Formula	Space group	Theory	TD [K]	experiment
rock-salt NbC	Fm-3m	PBE0	808	Debye temperature 790 K (calorimetric, T³ term of the low-temperature heat capacity)
Cs2CuCl4	Pnma	r2SCANh	121	-
Hf2InC MAX phase	P63/mmc	PBE0	392	Debye temperature 330 K (211 MAX phase, calorimetric)
tetragonal barium manganese arsenide	No. 139	r2SCAN0	259	Debye temperature 246 K (tetragonal ThCr2Si2-type, calorimetric, low-temperature heat capacity)
hcp Y	P63/mmc	r2SCANh	274	Debye temperature 248 K (calorimetric, low-temperature limit)
Heusler Ni₂ZrSn	-	HSEsol	364	Debye temperature 318 K (calorimetric, low-temperature specific heat)
rock-salt AgCl	Fm-3m	r2SCAN0	159	Debye temperature 183 K
cubic chromium metal	No. 229	HSE06+D3	600	Debye temperature 630 K (calorimetric, low-temperature limit)